Computed values

compound, symmetry, experiment, theory, volume [Å³/atom]
Ag8MnSb7S8, P1, -, r2SCAN+rVV10, 24.1
NbPd6Au5, Cmmm, -, r²SCAN, 16.1
CuNiCeGe2, "P4/nmm, #129", -, r²SCAN, 16.9
SnCdTeO6, "P312, #149", -, HSE, 13.0
Nb2O3, C2/c, -, r²SCAN, 11.3
La3YO6, R-3, -, r²SCAN, 17.5
double perovskite InNaCs2F6, -, volume 17.65 Å³/atom (diffraction), r2SCAN0, 17.3
NdCaTe2, "P4/nmm, #129", -, r²SCAN, 32.1